crystal, space group, system, method, result, measured
tetragonal Si₅C₂Ge₃, #119, "(100) slab, d_slab = 3.6 Å", optB88-vdW, calculated bandgap 0.0 eV, -
trigonal LiGaS₂, #164, "(10-10) slab, d_slab = 18.3 Å", rSCAN, valence band maximum below the vacuum level 6.7 eV, -
tetragonal HfNi₂Si₂, #139, "(100) slab, d_slab = 9.3 Å", DFT-r2SCAN, density of states within about 0.2 eV of the Fermi energy 0.642 states/eV per atom, -
orthorhombic GeS, -, "two-dimensional (2D) nanosheet, 3 ML", DFT-PBEsol, calculated bandgap 1.3 eV, "GeS (Pnma): band gap = 1.6 eV (nanostructure, 60 layers, absorption edge)"
monoclinic HfZrO₄, #7, -, DFT-PBEsol, min. internuclear distance 2.031 Å, -
tetragonal Bi₂O₂S, #139, "(101) slab, d_slab = 7.4 Å", HSE06@PBE, calculated minimum vertical band gap 2.853 eV, -
tetragonal HfO₂, #137, "(100) slab, d_slab = 5.3 Å", DFT (LDA), valence band maximum below the vacuum level 4.8 eV, -
rhombohedral CoNi, #166, "(11-20) slab, d_slab = 6.1 Å", r2SCAN+rVV10, density of states within about 0.2 eV of the Fermi energy 0.925 states/eV per atom; largest on-site spin moment 2.077 Bohr magnetons, -